We ran PBEsol on tetragonal Co<sub>3</sub>Ta in #139 and found that its B<sub>0</sub> is 271 GPa.
We ran PET-MAD-S 1.6+D3(BJ) (machine-learned potential) on trigonal ordered In<sub>0.5</sub>Al<sub>0.5</sub>Sb<sub>0.5</sub>As<sub>0.5</sub> in #156 and found that its B<sub>0</sub> is 55 GPa.
When MgLuNi2P2 in P-3m1 (on the lattice of MgLaNi2P2) is calculated with SevenNet-l3i5 (machine-learned potential), the B<sub>0</sub> is 72 GPa.
We ran r2SCAN on hexagonal SnZr<sub>2</sub> in #194 (lattice parameters set to Ti<sub>2</sub>Sn values) and found that its B<sub>0</sub> is 232 GPa.
When tetragonal Cl<sub>2</sub>HK in #140 is calculated with LDA, the B<sub>0</sub> is 24 GPa.
We ran HSE06 on tetragonal Ge<sub>3</sub>Pd<sub>4</sub>Sr<sub>2</sub>Zn in #115 and found that its B<sub>0</sub> is 88 GPa.
We ran r2SCAN on cubic Au<sub>6</sub>BBi<sub>2</sub> in #225 and found that its B<sub>0</sub> is 117 GPa.
We ran PBEsol on orthorhombic CaN<sub>2</sub>Ti in #59 and found that its B<sub>0</sub> is 129 GPa.
We ran MACE-MPA-0 (machine-learned potential) on orthorhombic Ge<sub>2</sub>PbSi in #25 (lattice parameters set to SnSiGe<sub>2</sub> values) and found that its B<sub>0</sub> is 72 GPa.
We ran PET-OMAD-S (machine-learned potential) on tetragonal AgHfV in #129 and found that its B<sub>0</sub> is 133 GPa.
When Ca4CdPb2 in R-3m is calculated with N12, the B<sub>0</sub> is 30 GPa.
When cubic Al<sub>4</sub>MgY in #216 is calculated with PBEsol, the B<sub>0</sub> is 74 GPa.
When tetragonal Mo<sub>2</sub>Pt<sub>2</sub>W in #107 is calculated with EAM (force field) (remark: doubtful: it relaxed to a cell whose proportions differ from the given one's by over 8%), the B<sub>0</sub> is 242 GPa.
We ran PET-OMat-S (machine-learned potential) on trigonal Co<sub>5</sub>Cu<sub>4</sub>Ge<sub>2</sub>Sb in #156 and found that its B<sub>0</sub> is 142 GPa.
When hexagonal BaPt<sub>2</sub>Si in #194 is calculated with MACE-MPA-0 (machine-learned potential), the B<sub>0</sub> is 78 GPa.
We ran MACE-MPA-0 (machine-learned potential) on tetragonal Au<sub>4</sub>Cu<sub>3</sub>Zn in #139 and found that its B<sub>0</sub> is 126 GPa.
We ran r2SCAN on cubic AgCuPbY in #216 and found that its B<sub>0</sub> is 77 GPa.
We ran MACE-MPA-0 (machine-learned potential) on Ca3LaSe4 in Cmmm and found that its B<sub>0</sub> is 50 GPa.
We ran MACE-MPA-0 (machine-learned potential) on Nb4W2CoNi in R-3m and found that its B<sub>0</sub> is 211 GPa.
When trigonal Li<sub>2</sub>O<sub>2</sub>Sr in #164 is calculated with PBEsol, the B<sub>0</sub> is 84 GPa.
When Sr2LuNbO6 in C2/m is calculated with r2SCAN, the B<sub>0</sub> is 155 GPa.
We ran MACE-MPA-0 (machine-learned potential) on V2FePt5 in P-4m2 and found that its B<sub>0</sub> is 232 GPa.
We ran r2SCAN on hexagonal B<sub>2</sub>Re in #194 and found that its B<sub>0</sub> is 340 GPa. Experiment gives B2Re (hexagonal B2Re, P63/mmc) a bulk modulus of 360 GPa (synchrotron powder XRD in diamond anvil cell).
We ran SevenNet-0+D3(BJ) (machine-learned potential) on trigonal ordered Al<sub>0.75</sub>In<sub>0.25</sub>SF in #156 and found that its B<sub>0</sub> is 27 GPa.